DFT results

Al₂RhIr (P4/mmm) (2 + 2 superlattice) was studied in DFT (PBE) (remark: doubtful: it includes the strain energy of another functional's geometry), where its E_form equals -0.94 eV per atom.

Al₃NiPtIr (P4mm) was studied in DFT-LDA (remark: doubtful: it includes the strain energy of another functional's geometry), where its E_form equals -0.86 eV per atom.

Within SCAN, ZrTaC2 (P4/mmm) (remark: doubtful: it includes the strain energy of another functional's geometry) is found to have an E_form of -0.85 eV per atom.

calcium carbide-I (I4/mmm) was studied in SCAN, where its E_form equals -0.19 eV per atom. Experimentally, CaC2 (I4/mmm) has a formation enthalpy of -62.76 kJ/mol, or -0.21682 eV/atom (298 K).

Within PET-OMAD-S (machine-learned potential), ordered Ga₀.₅In₀.₅N (P-4m2) is found to have an E_form of -0.26 eV per atom.

Within r2SCAN meta-GGA, VZr₂CN₂ (P3m1) is found to have an E_form of -1.40 eV per atom.

Within DFT (PBEsol), ZnCdSeTe (P3m1) is found to have an E_form of -0.42 eV per atom.

Within r2SCAN meta-GGA, rock salt barium sulfide (Fm-3m) is found to have an E_form of -2.43 eV per atom. When BaS (Fm-3m) is measured, the formation enthalpy is -110 kcal/mol, or -2.39 eV/atom (298 K).

VTaC₂ (P-6m2) was studied in MS2 (remark: doubtful: it includes the strain energy of another functional's geometry), where its E_form equals -0.28 eV per atom.

Within PBE+D3(BJ), rock salt potassium fluoride is found to have an E_form of -2.82 eV per atom. When it is measured, the formation enthalpy is -568.7 kJ/mol, or -2.947 eV/atom (298 K, thermochemical table).

Within PET-MAD-S 1.6 (machine-learned potential), Mo₂Ta (I4/mmm) is found to have an E_form of -0.15 eV per atom.

Within DFT (PBEsol), ordered Rb₀.₇₅K₀.₂₅H (Pm-3m) is found to have an E_form of -0.19 eV per atom.

Within DFT (PBEsol), ordered Sc₀.₅Al₀.₅N (R-3m) is found to have an E_form of -1.66 eV per atom.

Within DFT (PBE), Zr2Ni (I4/mcm) is found to have an E_form of -0.34 eV per atom. In experiments on it, the formation enthalpy is -0.3234 eV/atom (298 K, direct synthesis calorimetry).

Ru₃Nb₂Ti (P4/mmm) was studied in r2SCAN+SOC, where its E_form equals -0.44 eV per atom.

Within r2SCAN meta-GGA, AlB2-type tantalum diboride is found to have an E_form of -0.67 eV per atom. In experiments on it, the formation enthalpy is -209.2 kJ/mol (298 K).